Calculated properties

Crystal & Symmetry & Case & Theory & Remark & Result & measured \\
\hline
Mg$_{3}$Au$_{4}$Al & P4/mmm, #123 & - & optB86b-vdW & - & volume 17.2 Å³ per atom & - \\
SrCa$_{2}$Au$_{3}$ & P4/mmm, #123 & - & PBEsol & - & resistivity at 300 K 13.4 μΩ cm & - \\
CaMg$_{5}$P$_{4}$ & P-3m1, #164 & +2.4% isotropic strain within the (0001) plane & HSE06 & - & theoretical smallest direct gap 2.418 eV; energy relative to the unstrained cell 10.69 meV/atom; mean in-plane stress, positive in tension 3.354 GPa & - \\
ScHfZn$_{4}$ & P4/mmm, #123 & - & r2SCAN & - & density of states within about 0.2 eV of the Fermi level 0.611 states/eV per atom; Drude plasma energy (mean over directions) 5.506 eV; Drude plasma energy (in the basal plane) 5.680 eV; resistivity times mean free path, ρλ (mean over directions) 10.24 10⁻¹⁶ Ω m²; resistivity times mean free path, ρλ (in the basal plane) 9.624 10⁻¹⁶ Ω m² & - \\
TaGe$_{2}$ (tantalum digermanide) & I4/mcm, #140 & - & HSE06 & - & density of states within about 0.4 eV of the Fermi level 0.450 states/eV per atom & - \\
CdAlSbSe & R3m, #160 & - & HSE06 & - & volume 29.0 Å³ per atom & - \\
Au$_{3}$Pd$_{2}$ & I4/mmm, #139 & - & r2SCAN+SOC & doubtful & density of states within about 0.2 eV of the Fermi level 0.442 states/eV per atom & - \\
BaCaMo$_{4}$O$_{8}$ & Amm2, #38 & uniaxially strained by +1.2% along [001] & r2SCAN+SOC & - & volume 11.9 Å³ per atom & - \\
Mg$_{2}$Cd$_{2}$Zn$_{2}$Te$_{5}$Se & C2, #5 & - & HSE06 & - & longitudinal speed of sound in a polycrystal 3.636 km/s; transverse speed of sound in a polycrystal 1.854 km/s; elastic Debye temperature 196.0 K & - \\
PdNi$_{2}$AgSn$_{2}$ & Cmmm, #65 & +0.8% isotropic strain within the (100) plane & HSE06 & - & volume 18.0 Å³ per atom & - \\
WPt & P4/nmm, #129 & - & HSE06 & - & formation energy -0.21 eV per atom & - \\
PtV$_{2}$S$_{4}$Se$_{2}$ & C2/m, #12 & - & PBEsol+DMFT & - & largest lasting moment of a d shell in the paramagnet 0.064 μB; largest instantaneous moment of a d shell 1.768 μB; mass enhancement of the quasiparticles 1.079 & - \\
La$_{2}$NiZnB & P4/mmm, #123 & - & HSE06 & - & density of states within about 0.4 eV of the Fermi level 0.623 states/eV per atom; highest zone-centre vibration of the computed cell 698.0 cm⁻¹ & - \\
Ca$_{2}$OTe & P4/nmm, #129 & - & r2SCAN+D4 & - & volume 22.7 Å³ per atom & - \\
MnFeB2 & Imm2 & - & r2SCAN & - & bulk modulus 286 GPa & - \\
Al3PAsSb & C2221 & at 3 GPa & PBEsol & - & theoretical smallest direct gap 1.071 eV & - \\
SrPtSi$_{3}$ & I4mm, #107 & pressurized to 5 GPa & BEEF-vdW & - & density of states within about 0.2 eV of the Fermi level 0.295 states/eV per atom & - \\
GaZn$_{5}$ & P-6m2, #187 & - & r2SCAN & - & density 7.335 g/cm³; mean distance to the nearest neighbour 2.669 Å; lattice constant a 2.669 Å; lattice constant c 14.55 Å; mean distance from the Zn site to its 12 nearest neighbours 2.753 Å & - \\
Pb$_{4}$Sn$_{2}$S$_{3}$Se$_{3}$ & C2/m, #12 & - & HSE06 & - & formation energy -0.51 eV per atom & - \\
TiNbCoSi$_{2}$ & I-4m2, #119 & pressurized to 7.5 GPa & PBEsol & - & lowest optical phonon at the zone centre (negative if imaginary) 67.10 cm⁻¹ & - \\
SrCaPb$_{2}$TeSe$_{3}$ & Pm, #6 & - & HSE06 & - & volume 30.7 Å³ per atom & - \\
Cd$_{5}$S$_{3}$Te$_{2}$ & I-4m2, #119 & - & HSE06 & without LO-TO splitting & highest zone-center phonon frequency 266 cm⁻¹ & - \\
InAlPSb & R3m, #160 & ε = +2.4% along [1-100], all other strain components zero & MACE-MPA-0 (machine-learned potential) & without LO-TO splitting & highest zone-center phonon frequency 394 cm⁻¹ & - \\
SnSi$_{2}$ & I4$_{1}$/amd, #141 & +1.6% isotropic strain within the (110) plane & r2SCAN & - & energy relative to the unstrained cell 5.013 meV/atom; mean in-plane stress, positive in tension 2.004 GPa & - \\
KAg$_{3}$TiSe$_{4}$ & P-43m, #215 & - & r2SCAN+D3(BJ)-ATM & - & formation energy -0.77 eV per atom & - \\
InAl3N2As2 & Cm & - & r2SCAN+D3(BJ) & - & theoretical band gap 0.00 eV & - \\
SnSiP$_{2}$ & I-42d, #122 & - & r2SCAN & - & lowest optical phonon at the zone centre (negative if imaginary) 60.27 cm⁻¹ & - \\
kesterite CZGeS & I-4, #82 & - & LDA & - & theoretical band gap 0.72 eV & band gap 2.11 eV (10 K, optical transmission) \\
AgCdInSe$_{3}$ & Cm, #8 & - & HSE06 & - & theoretical smallest direct gap 0.748 eV & - \\
TaNbWC$_{2}$ & P2/m, #10 & - & PBEsol & - & density 13.15 g/cm³; mean distance to the nearest neighbour 2.144 Å; lattice constant a 5.338 Å; lattice constant b 3.084 Å; lattice constant c 7.603 Å; β of the conventional cell 103.6 ° & - \\
wurtzite zinc telluride & P6$_{3}$mc, #186 & +1.2% isotropic strain within the (0001) plane & r2SCAN & - & strain normal to the (0001) plane -0.599 % & - \\
Mg$_{2}$B$_{2}$C & C2/m, #12 & - & MS1 & doubtful: the cell and its end members may not have kept one structure & energy of mixing from Mg2C3 and Mg2B3 in the C2/m structure -105.4 meV/atom & - \\